DFT results

According to SevenNet-0 (machine-learned potential), InAuS (space group Cmme) (remark: without LO-TO splitting) has a highest optical phonon frequency at Γ of 335 cm^-1.
According to SevenNet-l3i5 (machine-learned potential), L10 iron platinum (space group P4/mmm) (remark: without LO-TO splitting) has a highest optical phonon frequency at Γ of 213 cm^-1.
At the DFT (PBE) level, Sr2TiRuO6 (space group I4/m) (-3.6% biaxial strain in the (100) plane, other dimensions held) shows a spin polarization ratio near the Fermi energy of -58.08 %, a largest atomic spin magnetic moment of 1.338 Bohr magnetons and an avg. in-plane stress (+ = tension) of -17.73 GPa.
According to vdW-DF-cx, tetragonal Nb4CN2 (space group I4/mmm) (remark: doubtful: it includes the strain energy of another functional's geometry) has a formation energy of -1.13 eV atom⁻¹.
According to r2SCAN meta-GGA, w-boron nitride (space group P63mc) (remark: doubtful: it includes the strain energy of another functional's geometry) has a ΔE relative to Fmm2 of 90.43 meV atom⁻¹.
According to DFT (PBE), a two-dimensional crystal of LaI2 (lanthanum diiodide) (biaxially strained in plane by +1.6%) has a calculated VBM–CBM gap of 0.00 eV.
At the GW (G0W0 from PBE) level, HfGeO4 (space group I41/a) shows a calculated VBM–CBM gap of 6.29 eV.
At the DFT-LDA level, monoclinic AlBN2 (space group C2/m) (remark: doubtful: it includes the strain energy of another functional's geometry) shows a formation energy of -1.12 eV atom⁻¹.
At the DFT-LDA level, orthorhombic intermetallic RhCo (space group Imma) (remark: doubtful) shows a theoretical density of 11.60 g/cm^3, an average nearest-neighbour interatomic distance of 2.521 Å, a length of lattice vector a of 5.095 Å, a cell parameter along the b axis of 7.218 Å and a c-axis lattice parameter of 5.042 Å.
According to DFT (PBEsol), Fe6PtCo (space group P4/mmm) (-1.5% biaxial strain in the (110) plane) has an average DOS within approximately ±0.2 eV of the Fermi level of 0.660 states/eV per atom, a spin polarization ratio near the Fermi energy of -35.02 %, a largest atomic spin magnetic moment of 2.670 Bohr magnetons and an avg. in-plane stress (+ = tension) of -3.659 GPa.
At the PET-OMat-S (machine-learned potential) level, tetragonal PrBi2O4I (space group P4/mmm) (under 12 GPa) shows a volume of 17.1 Å³/atom. In experiments on PrBi2O4I (P4/mmm) at ambient pressure, the volume is 18.94 Å³/atom (diffraction).
According to r2SCAN meta-GGA, anti-Ruddlesden-Popper Ba4Sb2O (space group I4/mmm) (-1.5% uniaxial deformation along [110]) has a mean transverse strain ε_trans of 0.382 %.
According to CHGNet 0.3.0 (machine-learned potential), monoclinic potassium lanthanum chromium oxide (KLaCrO3) (space group C2) has a volume of 15.6 Å³/atom.
At the MACE-MPA-0 (machine-learned potential) level, rhombohedral hafnium tantalum tungsten carbide (HfTa2WC4) (space group R3m) shows a formation energy of -0.57 eV atom⁻¹.
At the DFT (PBE) level, trigonal EuZn2PAs (space group P3m1) (applied [11-20]–[1-100] shear of +2.4%) shows a largest atomic spin magnetic moment of 6.563 Bohr magnetons, an elastic strain energy of 1.606 meV atom⁻¹ and a shear stress component of 1.014 GPa.
At the DFT (PBE) level, orthorhombic GeTaCSn (space group Pmm2) shows a volume of 19.9 Å³/atom.
At the DFT (PBEsol) level, monoclinic cadmium magnesium zinc oxide (CdMg2ZnO4) (space group Pm) (applied [010]–[001] shear of +2.25%) shows an electron band mass of 0.24 mₑ.
According to DFT (PBE), Sc2InGaO6 (space group R3) (-1.5% biaxial strain in the (10-10) plane) has a volume of 11.6 Å³/atom.
According to DFT (PBE), Hf3WO8 (space group Amm2) has a formation energy of -2.94 eV atom⁻¹.
According to r2SCAN meta-GGA, PtReS4 (space group P2/m) (on the lattice of PtReSe4) has an average DOS within approximately ±0.2 eV of the Fermi level of 0.519 states/eV per atom.
According to DFT (PBEsol), monoclinic Ge2SiN4 (space group Cc) (+3% (100) biaxial strain) (remark: doubtful) has a reciprocal of the direction-averaged inverse hole effective mass of 1.335 mₑ and an elastic strain energy of 23.89 meV atom⁻¹.
According to DFT (PBE), rhombohedral Na3H6NbO7 (space group R3) has a theoretical density of 2.653 g/cm^3, an average nearest-neighbour interatomic distance of 1.471 Å, a length of lattice vector a of 8.741 Å, a c-axis lattice parameter of 7.945 Å and a mean distance between the niobium site and the 4 closest atoms of 1.867 Å.
At the r2SCAN+rVV10 level, orthorhombic cobalt zirconium silicide (CoZrSi2) (space group Pmn21) shows a calculated VBM–CBM gap of 0.00 eV.
According to r2SCAN meta-GGA, VReSTe3 (space group P3m1) has an average DOS within approximately ±0.2 eV of the Fermi level of 0.845 states/eV per atom.
According to PET-OMAD-S (machine-learned potential), ZrTi3Si3Ge (space group Pm) (-1.5% biaxial strain in the (010) plane) has an elastic strain energy of 5.726 meV atom⁻¹ and an avg. in-plane stress (+ = tension) of -4.005 GPa.
At the SevenNet-0 (machine-learned potential) level, orthorhombic InGaNSb (space group Pmm2) (remark: doubtful: it relaxed to a cell whose proportions differ from the given one's by over 8%; without LO-TO splitting) shows a highest optical phonon frequency at Γ of 340 cm^-1.
According to r2SCAN+rVV10, hexagonal ScPbPCl2 (space group P-6m2) has a volume of 34.9 Å³/atom.
According to DFT (PBEsol), rhombohedral AgCrSSe (space group R3m) has a largest atomic spin magnetic moment of 2.821 Bohr magnetons.
At the DFT (PBE) level, orthorhombic iron cobalt nickel boride (FeCoNi2B2) (space group Fmm2) (applied [100]–[010] shear of +0.75%) shows an average nearest-neighbour interatomic distance of 2.127 Å, a minimum first-shell distance around B of 2.103 Å and a distance from boron to the furthest atom in its first coordination sphere of 2.170 Å.
At the AM05+U level, CuAlTi2O6 (space group R3) (remark: doubtful) shows a reciprocal of the direction-averaged inverse hole effective mass of 3.450 mₑ.
According to rSCAN, cubic K2SeBr6 (potassium hexabromoselenate) (space group Fm-3m) (+1% uniaxial deformation along [110]) (remark: doubtful) has a reciprocal of the direction-averaged inverse hole effective mass of 1.073 mₑ.
According to DFT (PBEsol), a two-dimensional crystal of vanadium tin sulfide (VSnS4) (lattice parameters set to NbSnS4 values) has a work function of 6.08 eV.